DFT (r2SCAN) predicts that AlW4C2As in P-6m2 has a density of states within about 0.2 eV of the Fermi energy of 0.578 states/eV per atom. DFT (r2SCAN) predicts that In2Si2O7 in C2/m (-1.6% uniaxial strain along [010]) has a wavenumber of the lowest-lying optical phonon at the Brillouin zone centre (negative if imaginary) of 110.4 cm⁻¹, an average high-frequency dielectric constant of 3.223 and a mean long-wavelength refractive index of 1.795. r2SCAN+D3(BJ) gives Si4SeS5O2 in P1 (remark: doubtful: it includes the strain energy of another functional's geometry) a heat of formation of -1.3 eV atom⁻¹. LDA+U gives Ni4SnSiO8 in F-43m a net magnetization of 0.6 Bohr magnetons per atom. PET-OMAD-S (machine-learned potential) gives Al5InN4As2 in R3 (+2.4% biaxial strain in the (0001) plane) a strain-induced change in total energy of 12.64 meV atom⁻¹ and an average in-plane stress (tensile positive) of 5.262 GPa. DFT (r2SCAN) gives MgCd2Ti3Ru3Ir3 in Imm2 a crystallographic density Dx of 11.67 g/cc, a ⟨dNN⟩ of 2.664 Å, an a of 4.392 Å, a lattice constant b of 13.19 Å, a c-axis lattice parameter of 6.255 Å and a mean nearest-neighbour (NN) distance of magnesium for a coordination number of 8 of 2.649 Å. DFT (r2SCAN) predicts that Ti2Pt in I4/mmm has a density of states within about 0.2 eV of the Fermi energy of 0.535 states/eV per atom, an average band velocity magnitude at EF of 5.234 10⁵ m/s, a Hill shear modulus of 79.30 GPa, an E_VRH of 206.5 GPa, a c11 of 265.5 GPa and a c12 of 133.3 GPa. hybrid DFT (HSE06) gives AlCo2La2 in Immm a cell volume per atom of 21 Å³ per atom. PET-OMAD-S (machine-learned potential) gives L12 SnNi3 (+1.6% uniaxial strain along [001]) a cell volume per atom of 12 Å³ per atom. Experimentally, unstrained SnNi3 (Pm-3m) has a volume of 13.03 Å³/atom (diffraction). mBEEF gives PdCs2S2 in Immm (remark: doubtful) a hole effective mass mh* harmonically averaged over directions of 1.486 m_0. DFT (r2SCAN) predicts that Al2GaInN4 in I-4 (+3% biaxial strain in the (001) plane) has a strain-induced change in total energy of 14.79 meV atom⁻¹ and an average in-plane stress (tensile positive) of 6.586 GPa. DFT-PBEsol predicts that Y2C3N6 in C2/m (+2.4% biaxial strain in the (001) plane) has a cell volume per atom of 13 Å³ per atom. DD-r2SCANH gives KAgC2 in P4/mmm a calculated minimum direct band gap of 4.730 eV. hybrid DFT (HSE06) gives GaMnO3 in P63/mmc (on the lattice of NiGaO3) a max. atomic spin moment ms of 3.803 μ_B. SCAN predicts that ruthenium dinitride (RuN2) in Pnnm (+1.5% uniaxial strain along [001]) has a strain-induced change in total energy of 2.116 meV atom⁻¹ and a longitudinal stress in uniaxial tension (+) or compression (−) of 5.482 GPa. BEEF-vdW predicts that Ga2InP2As in I-4m2 has a bulk modulus of 63 GPa. optB86b-vdW gives AlGaPd2Ag4 in P-6m2 a cell volume per atom of 17 Å³ per atom. DFT-PBEsol predicts that CaPtP in P63/mmc (remark: without LO-TO splitting) has a highest optical phonon frequency at Γ of 348 cm⁻¹. QSGW predicts that Sc2SSeH2 in P-3m1 has a calculated VBM–CBM gap of 2.2 eV. SevenNet-0 (machine-learned potential) gives FeSi-type AlPt (+1.5% shear strain between [110] and [001]) a strain-induced change in total energy of 0.354 meV atom⁻¹ and a τ of 0.510 GPa. DFT (r2SCAN) gives GaY3N in Pm-3m a cell volume per atom of 21 Å³ per atom. DFT (r2SCAN) gives FrBr2 in C2/m a heat of formation of -1.5 eV atom⁻¹. DFT-PBEsol gives Al3InN3Sb in Pm a calculated VBM–CBM gap of 0.0 eV. r2SCAN+rVV10 gives GeBi2Se4 in R-3m a cell volume per atom of 27 Å³ per atom.